Within GGA-PBEsol, AlZn₂AgSe₄ in I4̄2m is found to have an average volume per atom of 23.2 A^3/atom. Within LDA, AlRuMo₆ in Pm3̄ is found to have an average volume per atom of 14.7 A^3/atom. Ga₂AgZr in P4/mmm was studied in vdW-DF3-opt1, where its average volume per atom equals 17.3 A^3/atom. Within GGA-PBEsol, Be4SeTe3 in P-4m2 (at 6 GPa) is found to have an average volume per atom of 19.2 A^3/atom. InTa₂C in R3m was studied in r²SCAN+rVV10, where its average volume per atom equals 15.3 A^3/atom. Within GGA-PBEsol, SiN in Pnnm is found to have an average volume per atom of 12.5 A^3/atom. Within GGA-PBEsol, W3TiC4 in Cmm2 is found to have an average volume per atom of 10.3 A^3/atom. Within GGA-PBEsol, La₃As₂Se in C2/m is found to have an average volume per atom of 28.1 A^3/atom. HfSn2PtS8 in C2/m (+3% biaxial strain in the (100) plane) was studied in BEEF-vdW, where its average volume per atom equals 24.3 A^3/atom. NbNi in P4/mmm was studied in GGA-PBEsol, where its average volume per atom equals 13.8 A^3/atom. TiZr₃N₂ in Amm2 was studied in GGA-PBEsol, where its average volume per atom equals 14.8 A^3/atom. Within HSE06, GaLiNa₂I₄ in I4/mmm is found to have an average volume per atom of 33.2 A^3/atom. Within GGA-PBEsol, Na3InI2Cl4 in P-1 is found to have an average volume per atom of 29.1 A^3/atom. InAlZr₈ in P4/m was studied in HSE06, where its average volume per atom equals 22.3 A^3/atom. Within r²SCAN+rVV10, WB₂ in Cmmm is found to have an average volume per atom of 8.7 A^3/atom. Experimentally, WB2 (P6/mmm) has a volume of 8.03 Å³/atom (diffraction). Within GFN1-xTB (tight binding), Ga₉NAs₈ in P31m is found to have an average volume per atom of 22.6 A^3/atom. Within r²SCAN, GaPd₂Ta in P4/mmm is found to have an average volume per atom of 15.2 A^3/atom. Within r²SCAN-L, SnZn₂Ti in P4/mmm is found to have an average volume per atom of 16.7 A^3/atom. TaAsO in P2₁/c was studied in HSE06, where its average volume per atom equals 15.3 A^3/atom. In4Al3Sb3As4 in R3m was studied in GGA-PBEsol, where its average volume per atom equals 28.4 A^3/atom. BaB2GeO6 in R-3 (-1.5% uniaxial strain along [0001]) was studied in r²SCAN, where its average volume per atom equals 11.6 A^3/atom. Hf₂ScB₆ in P6/mmm was studied in LDA, where its average volume per atom equals 9.5 A^3/atom. Within rev-vdW-DF2, In2SeS in P3m1 is found to have an average volume per atom of 28.5 A^3/atom. Within r²SCAN, TlRbTe in R3m is found to have an average volume per atom of 44.0 A^3/atom.